AgTaN2 (R-3m): theory against experiment

Lattice constant a. Calculations give 3.121 Å with GGA-PBEsol. Measurements give 3.141 Å (powder).

Lattice constant c. Calculations give 17.55 Å with GGA-PBEsol. Experiment gives 18.81 Å (powder).